Computed values

At the PET-OMat-S+D3(BJ) (machine-learned potential) level, GaTe (space group R3m) shows a mean atomic volume of 29.8 Å³/atom. As measured, GaTe (C2/m) has a volume of 29.94 Å³/atom (diffraction).
At the DFT-LDA level, In4Sb2AsP (space group P-42m) shows a mean atomic volume of 29.9 Å³/atom.
According to PET-MAD-S 1.6 (machine-learned potential), BAlN2 (space group Pmn21) has a mean atomic volume of 8.0 Å³/atom.
According to SevenNet-0 (machine-learned potential), MoFe2B4 (space group Immm) has a mean atomic volume of 8.3 Å³/atom. Experiment gives it a volume of 8.47 Å³/atom (diffraction).